Computed values

Crystal, Symmetry, Functional, Cell volume per atom [Å³ per atom], experiment
Ag2Ta2Se5, P1, r²SCAN+rVV10, 22.6, -
dhcp cobalt, -, r2SCAN, 10.7, Co (Fm-3m): volume 11.17 Å³/atom (diffraction)
Pa₂GeS, P4/mmm, r2SCAN, 23.0, -
Li₈Ba₄Fe₄Al₄As₁₁P, Cmm2, r2SCAN, 20.3, -
Cu₅BeTe₈Cl₈, Ibam, optB86b-vdW, 25.3, -
ScRuSn₂, P4/nmm, r2SCAN, 20.9, -
AgThNTe, P4/nmm, r2SCAN, 22.2, -
Zr₂WSe₇, P2₁/m, r²SCAN+rVV10, 24.0, -